Q: What does PBEsol give for 4H-zinc sulfide in P6_3mc (uniaxial ε_[11-20] = +2%, ε⊥ = 0) (remark: without LO-TO splitting)?
A: The top zone-centre optical mode is 330 cm^-1.
When unstrained ZnS (F-43m) is measured, the highest zone-centre phonon is 277.5 cm⁻¹ (16 K, Raman scattering).

Q: What does PET-MAD-S 1.6 (machine-learned potential) give for rhombohedral W2TiSi2C5 in R3m (uniaxial strain ∥ [0001]: +2%) (remark: without LO-TO splitting)?
A: The top zone-centre optical mode is 757 cm^-1.

Task: estimate the HSE06 result for β-tungsten monoboride (uniaxial ε_[010] = +2.4%, ε⊥ = 0) (remark: without LO-TO splitting).
Answer: top zone-centre optical mode 663 cm^-1

Task: estimate the PBEsol result for Cu3Au-type Pd3Sn (biaxially strained by +1.2% in the (001) plane) (remark: without LO-TO splitting).
Answer: top zone-centre optical mode 208 cm^-1

Task: estimate the r²SCAN result for monoclinic Ba3Sr3As2PBr3 in Cm (biaxially strained by +3.6% in the (010) plane) (remark: without LO-TO splitting).
Answer: top zone-centre optical mode 213 cm^-1

Task: estimate the HSE06 result for B2 PdAl in Pm-3m (biaxially strained by +2.4% in the (001) plane) (remark: doubtful: the k-mesh, or the interpolation on it, may be too coarse; without LO-TO splitting).
Answer: top zone-centre optical mode 216 cm^-1

Q: What does r²SCAN give for orthorhombic Bi2GeO5 in Cmc2_1 (biaxially strained by +3% in the (001) plane) (remark: without LO-TO splitting)?
A: The top zone-centre optical mode is 852 cm^-1.

Q: What does LDA give for trigonal HfSnS2Te2 in P-3m1 (remark: without LO-TO splitting)?
A: The top zone-centre optical mode is 322 cm^-1.

Task: estimate the r²SCAN result for orthorhombic La2CaNi2 in Cmmm (remark: without LO-TO splitting).
Answer: top zone-centre optical mode 155 cm^-1

Task: estimate the PBEsol result for Sn4ZnPbS2Te4 in Cm (remark: without LO-TO splitting).
Answer: top zone-centre optical mode 276 cm^-1

Q: What does PBEsol give for rhombohedral Cd4SSe3 in R3m (+2% biaxial strain parallel to (0001), zero out-of-plane strain) (remark: without LO-TO splitting)?
A: The top zone-centre optical mode is 260 cm^-1.

Q: What does PET-MAD-S 1.6 (machine-learned potential) give for cubic lithium hexafluoroarsenate in Fm-3m (in the unit cell of LiPF6) (remark: without LO-TO splitting)?
A: The top zone-centre optical mode is 737 cm^-1.
Experimentally, unstrained LiAsF6 (R-3) has a highest zone-centre phonon of 712 cm⁻¹ (powder, infrared absorption).

Q: What does r2SCAN+D3(BJ) give for Nb3VS10 in Pm (remark: without LO-TO splitting)?
A: The top zone-centre optical mode is 538 cm^-1.

Task: estimate the HSE06 result for monoclinic CaPbC4N4S4 in C2 (remark: without LO-TO splitting).
Answer: top zone-centre optical mode 2152 cm^-1

Task: estimate the PET-OMat-S (machine-learned potential) result for YScAl6 in P-6m2 (remark: without LO-TO splitting).
Answer: top zone-centre optical mode 311 cm^-1

Q: What does PBEsol give for hexagonal LiAuC2 in P-6m2 (remark: without LO-TO splitting)?
A: The top zone-centre optical mode is 2003 cm^-1.
In the lab, it shows a highest zone-centre phonon of 1998 cm⁻¹ (Raman).

Task: estimate the r²SCAN result for SC16 gallium arsenide (biaxially strained by +0.75% in the (111) plane) (remark: without LO-TO splitting).
Answer: top zone-centre optical mode 252 cm^-1
Experiment gives unstrained GaAs (F-43m) a highest zone-centre phonon of 267.5 cm⁻¹ (zone-centre TO phonon).

Task: estimate the PET-OMat-S (machine-learned potential) result for CaLaPd2Sb2 in P-3m1 (remark: without LO-TO splitting).
Answer: top zone-centre optical mode 186 cm^-1

Q: What does rVV10 give for orthorhombic bromine monochloride in Cmcm (biaxially strained by -1% in the (100) plane) (remark: doubtful: it relaxed to a cell whose proportions differ from the given one's by over 8%; without LO-TO splitting)?
A: The top zone-centre optical mode is 263 cm^-1.

Task: estimate the r²SCAN result for orthorhombic Mo2PdSi3 in Amm2 (remark: without LO-TO splitting).
Answer: top zone-centre optical mode 316 cm^-1

Task: estimate the PBEsol result for CaZrO3 in R-3c (remark: without LO-TO splitting).
Answer: top zone-centre optical mode 784 cm^-1

Task: estimate the SevenNet-l3i5 (machine-learned potential) result for cubic ZrRuZnIn in F-43m (remark: without LO-TO splitting).
Answer: top zone-centre optical mode 157 cm^-1

Q: What does rev-vdW-DF2 give for orthorhombic aluminum thiophosphate in P222 (remark: without LO-TO splitting)?
A: The top zone-centre optical mode is 574 cm^-1.

Task: estimate the PET-MAD-S 1.6 (machine-learned potential) result for tetragonal cupric oxide in P4_2/mmc (remark: without LO-TO splitting).
Answer: top zone-centre optical mode 544 cm^-1
Experiment gives CuO (monoclinic tenorite, C2/c) a highest zone-centre phonon of 633.5 cm⁻¹ (powder, in situ Raman).

Task: estimate the MACE-MPA-0 (machine-learned potential) result for monoclinic Mg3HgO4 in C2/m (remark: without LO-TO splitting).
Answer: top zone-centre optical mode 521 cm^-1

Task: estimate the HSE06 result for tetragonal LuCoIrGe2 in I-4m2 (+1.5% biaxial strain parallel to (001), zero out-of-plane strain) (remark: without LO-TO splitting).
Answer: top zone-centre optical mode 295 cm^-1

Task: estimate the r²SCAN result for monoclinic MgCd2PClI2 in Pm (in the unit cell of MgCd2AsClI2) (remark: without LO-TO splitting).
Answer: top zone-centre optical mode 348 cm^-1

Q: What does rVV10 give for rhombohedral aluminum monotelluride in R-3m (remark: without LO-TO splitting)?
A: The top zone-centre optical mode is 423 cm^-1.

Task: estimate the rVV10 result for monoclinic POFCl2 in P2_1/c (at 4 GPa) (remark: without LO-TO splitting).
Answer: top zone-centre optical mode 1262 cm^-1

Task: estimate the PET-OMAD-S (machine-learned potential) result for monoclinic Ba2SrCaS4 in P2/m (uniaxial ε_[100] = +2.25%, ε⊥ = 0) (remark: without LO-TO splitting).
Answer: top zone-centre optical mode 239 cm^-1

Task: estimate the HSE06 result for BaMgZrSe4 in P4/nbm (+2.4% biaxial strain in the (001) plane, other dimensions held) (remark: without LO-TO splitting).
Answer: top zone-centre optical mode 333 cm^-1

Task: estimate the PET-OMat-S (machine-learned potential) result for hexagonal MgMoN2 in P6_3mc (remark: without LO-TO splitting).
Answer: top zone-centre optical mode 787 cm^-1